First-principles data

Calculations on HgN₃ in P2₁/c with HSE06+D3 (remark: doubtful: two programs disagree under rev-vdW-DF2) yield a b-axis lattice constant of 12.53 angstrom, a d_min(Hg–first shell) of 2.170 angstrom and a longest Hg bond length in the first coordination shell of 2.170 angstrom. In experiments on it, b = 12.591 Å (diffraction, on the paper's own axes).

With DFT-PBEsol, we obtain for SnSi3O8 in C2 (+4.5% biaxial strain in the (001) plane) (remark: doubtful) a b-axis lattice constant of 7.504 angstrom, a length of lattice vector c of 7.206 angstrom and an out-of-plane strain ε⊥ for the (001) orientation of -0.447 %.

With DFT (r2SCAN), we obtain for Pd₃Pb₂O₅ in Cmmm (at a pressure of 15 GPa) (remark: doubtful) a b-axis lattice constant of 20.25 angstrom, a length of lattice vector c of 3.182 angstrom and an average of the 8 shortest interatomic distances from the Pb site of 2.583 angstrom.

Calculations on S in P2₁/c (at a pressure of 4 GPa) with r2SCAN+D3(BJ) (remark: doubtful) yield a b-axis lattice constant of 7.388 angstrom. Measurements on S (P21/c) find a = 9.68, b = 7.641, c = 9.409 Å (163 K, X-ray structure analysis, on the paper's own axes).

With DFT (r2SCAN), we obtain for GaRuMg in Cmcm (remark: doubtful) a b-axis lattice constant of 9.502 angstrom.

With DFT (r2SCAN), we obtain for PtNi₃V₆ in Amm2 (at a pressure of 12 GPa) (remark: doubtful) a b-axis lattice constant of 3.491 angstrom.

With r2SCAN+rVV10, we obtain for GaI₂ in Cm a b-axis lattice constant of 10.14 angstrom, a length of lattice vector c of 7.053 angstrom, a calculated density of 4.407 g cm⁻³, an average nearest-neighbor distance of 2.647 angstrom and a lattice angle β of the conventional cell of 125.1 °.

Calculations on C9H6FNO3S in P-1 with HSE06+D3 (remark: doubtful: two programs disagree under rVV10) yield a b-axis lattice constant of 7.799 angstrom. In experiments on C9H6FNO3S (P-1), a = 5.682, b = 7.984, c = 11.594 Å (single crystal, 298 K, single-crystal X-ray diffraction, on the paper's own axes).

Calculations on Ni₂Ag₂W in C2/m (-3% (001) biaxial strain) with DFT (r2SCAN) (remark: doubtful) yield a b-axis lattice constant of 3.219 angstrom and a longest W bond length in the first coordination shell of 3.219 angstrom.

Calculations on C₈H₈Fe₂N₈O₄S₂ in P-1 with r2SCAN+D3(BJ) (remark: doubtful) yield a b-axis lattice constant of 7.569 angstrom and a length of lattice vector c of 8.680 angstrom.

With HSE06+D3, we obtain for CH₄N₂Se in Pmc2₁ (at a pressure of 2 GPa) (remark: doubtful: two programs disagree under rVV10) a b-axis lattice constant of 5.652 angstrom and a length of lattice vector c of 6.969 angstrom.

Calculations on AgC5N6H3 in P21/c with DFT (r2SCAN) yield a b-axis lattice constant of 12.59 angstrom, a length of lattice vector c of 14.50 angstrom, a calculated density of 2.621 g cm⁻³, an average nearest-neighbor distance of 1.293 angstrom, a lattice angle β of the conventional cell of 91.02 ° and a d_min(H–first shell) of 1.082 angstrom. Experiment gives AgC5N6H3 (P21/c) a = 3.546, b = 12.373, c = 14.679 Å (single crystal, single-crystal X-ray diffraction, on the paper's own axes).

Calculations on SnMoSe4 in C2/m with r2SCAN+rVV10 (remark: doubtful: two programs disagree under rev-vdW-DF2) yield a b-axis lattice constant of 3.583 angstrom and a length of lattice vector c of 6.751 angstrom.

With HSE06+D3, we obtain for N in C222₁ (at a pressure of 0.5 GPa) a b-axis lattice constant of 6.062 angstrom, a calculated density of 1.200 g cm⁻³, an average nearest-neighbor distance of 1.102 angstrom, a d_min(N–first shell) of 1.102 angstrom and a longest N bond length in the first coordination shell of 1.102 angstrom. Experimentally, N2 (solid, Pa-3) at ambient pressure has a density of 1.03 g/cm³ (corrected to 0 K).

Calculations on PtAgCuAl in Pmmm (+1.6% biaxial strain in the (001) plane) with DFT (r2SCAN) yield a b-axis lattice constant of 3.961 angstrom, a length of lattice vector c of 4.080 angstrom, a calculated density of 11.20 g cm⁻³, an average nearest-neighbor distance of 2.680 angstrom, a d_min(Ag–first shell) of 2.680 angstrom and a longest Ag bond length in the first coordination shell of 2.843 angstrom.

Calculations on C₁₇H₁₃F₃O₅S in P-1 (at a pressure of 1 GPa) with rVV10 yield a b-axis lattice constant of 9.119 angstrom, a length of lattice vector c of 10.96 angstrom, a calculated density of 1.735 g cm⁻³, an average nearest-neighbor distance of 1.221 angstrom, a d_min(O–first shell) of 1.366 angstrom and a longest O bond length in the first coordination shell of 1.607 angstrom.